We ran DFT-r2SCAN on the point defect v$_\text{Si}^{0}$ (10-fold site) in tetragonal molybdenum silicide (Mo$_{3}$Si$_{4}$) [I4/mmm] (supercell size: 35 atoms) and found that its density of states N(E) averaged over approximately E$_{F}$ ± 0.4 eV is 0.311 states/eV per atom.
When the tetragonal V-Al compound V$_{5}$Al$_{3}$(100) surface [I4/mmm] (3.7 Å thick) is calculated with r²SCAN+D3(BJ)-ATM, the density of states N(E) averaged over approximately E$_{F}$ ± 0.2 eV is 1.167 states/eV per atom.
When monoclinic zinc cadmium mercury oxide (Zn$_{3}$CdHg$_{2}$O$_{6}$) [Cm] is calculated with DFT-HSE06, the electron band mass is 0.26 mₑ.
We ran DFT-PBEsol on the point defect Rh$_\text{Ge}^{0}$ in tetragonal calcium palladium rhodium germanide (CaPdRhGe$_{2}$) [I$\bar{4}$m2] (25-atom simulation cell, with respect to the elemental phases) and found that its defect formation enthalpy ΔH$_{f}$ is 1.31 eV.
When a neutral Sr-on-In antisite (site 1 of 5) in SrIrIn6 [Pmma] (32-atom cell, from the pure elements) is calculated with r²SCAN+SOC (remark: doubtful: it includes the strain energy of another functional's geometry), the defect formation enthalpy ΔH$_{f}$ is 0.78 eV.
When Pb substituting for Nb in rhombohedral KNbO3 [R3m] (1 in 7) is calculated with DFT-r2SCAN, the a-axis lattice constant is 5.720 Å, the c-axis lattice parameter is 7.017 Å, the avg. dopant–NN distance (6 neighbors) is 2.145 Å and the lattice volume change on a per-atom basis is 1.889 %.
When tetragonal Hf-Pd-Cu compound HfPd$_{2}$Cu [P4/mmm] is calculated with PET-OMat-S (machine-learned potential), the heat of formation is -0.58 eV/atom.
We ran DFT-PBEsol on a neutral Cu-on-Al antisite (site 1 of 3) in PtCuAl6 [P4/mmm] (32-atom cell, from the pure elements) and found that its defect formation enthalpy ΔH$_{f}$ is 0.14 eV.
When Ta substituting for Hf (18-fold site) in Hf2Fe12P7 [P-6] (1 in 4) is calculated with PBEsol+DMFT, the largest local d moment surviving at long times in the paramagnet is 0.464 Bohr magnetons and the maximum instantaneous local moment of a d shell is 1.803 Bohr magnetons.
When the point defect Hg$_\text{In}$ in rhombohedral Ba-Au-Zn-In compound BaAuZnIn [R3m] (1 out of 8) is calculated with DFT-r2SCAN, the substitutional energy is 0.09 eV.
When the point defect Sb$_\text{Se}$ in orthorhombic Cd$_{6}$SSe$_{2}$Te$_{3}$ [Pmm2] (1 out of 4) is calculated with DFT-HSE06, the calculated width of the largest electronic gap close to E$_{F}$ is 0.498 eV, the calculated energy of the lowest unoccupied state relative to the highest occupied state is 0.000 eV, the total magnetic moment per cell is 1 Bohr magnetons and the maximum local spin moment is 0.316 Bohr magnetons.
When a neutral Pt vacancy (next to 10 Mo and 2 W) in WMo8Pt3 [P2/m] (24-atom cell, from the pure elements) is calculated with MACE-MPA-0 (machine-learned potential), the defect formation enthalpy ΔH$_{f}$ is 4.11 eV.
We ran DFT-HSE06 on the (100) facet of orthorhombic gold zinc germanide (Au$_{4}$ZnGe) [Fddd] (9.4 Å thick) (remark: doubtful: it includes the strain energy of another functional's geometry) and found that its E$_{surf}$ is 0.45 J m-2.
When cubic B$_{3}$Ba$_{4}$LiN$_{6}$ [Im$\bar{3}$m] is calculated with DFT-HSE06, the V/N is 17.2 A^3/atom.
We ran DFT-PBEsol on the point defect In$_\text{Pd}$ (site 2 of 4) in tetragonal Nb-Pd-Al compound NbPd$_{9}$Al$_{2}$ [P4/mmm] (1 out of 36) and found that its substitutional energy is -0.50 eV.
When Sb substituting for P (site 1 of 6) in In4Ga3P6As [R3m] (1 in 18) is calculated with DFT-r2SCAN, the substitutional energy is 0.34 eV.
We ran DFT-r2SCAN on the point defect Pb$_\text{Ta}^{0}$ in trigonal potassium tantalum lead oxide (K$_{3}$Ta$_{2}$PbO$_{9}$) [P$\bar{3}$m1] (30-atom simulation cell, with respect to the elemental phases) and found that its defect formation enthalpy ΔH$_{f}$ is 10.58 eV.
Experimentally, VN (Fm-3m) has a shear modulus of 142 GPa (NaCl type) and a Young's modulus of 357 GPa (NaCl type). Experimentally, VN (Fm-3m) has a C12 of 135 GPa (film, line-focus acoustic microscopy). Experimentally, VN (cubic, Fm-3m) has a C11 of 530 GPa (epitaxial single-crystal film on MgO(001), 1.2 um thick, SAW velocity directional variation) and a C44 of 132 GPa (epitaxial single-crystal film on MgO(001), 2.6 um thick, SAW velocity directional variation). When rock-salt vanadium nitride is calculated with optPBE-vdW, the density of states N(E) averaged over approximately E$_{F}$ ± 0.4 eV is 0.929 states/eV per atom, the G$_{VRH}$ is 160.2 GPa, the polycrystalline Young's modulus (Hill) is 410.1 GPa, the elastic constant C$_{11}$ is 614.8 GPa, the elastic constant C$_{12}$ is 158.2 GPa and the elastic constant C$_{44}$ is 126.0 GPa.
When the tetragonal Rh-Sn compound Rh$_{8}$Sn(001) surface [I4/mmm] (3.8 Å thick) is calculated with r²SCAN+D3(BJ), the work function φ is 5.03 eV.
When tetragonal AsF$_{5}$Fr$_{2}$O [I4mm] is calculated with DFT-HSE06, the calculated minimum vertical band gap is 5.265 eV and the directionally averaged hole effective mass (harmonic mean) is 2.853 mₑ.
Experiment gives bulk Lu2O3 (cubic, Ia-3) a band gap of 5.8 eV. When the (0001) surface of Lu2O3 [R-3c] (9.8 Å film) is calculated with HSE03, the calculated E$_{gap}$ is 3.10 eV.
We ran DFT-r2SCAN on the (100) facet of tetragonal manganese platinum silicide (MnPt$_{7}$Si$_{2}$) [I4/mmm] (5.9 Å thick) (remark: not the ground state) and found that its mean NN distance is 2.474 Å, its slab thickness between the outermost nuclei is 4.021 Å and its smallest interatomic separation is 2.373 Å.
We ran optB88-vdW on a neutral Hf vacancy in HfZrSbAs [P-6m2] (32-atom cell, from the pure elements) (remark: doubtful: it includes the strain energy of another functional's geometry) and found that its defect formation enthalpy ΔH$_{f}$ is 1.90 eV.
When a neutral Li vacancy in LiGaO2 [I-42d] (32-atom cell) is calculated with mTASK, the total magnetic moment per cell is 1 Bohr magnetons and the maximum local spin moment is 0.233 Bohr magnetons.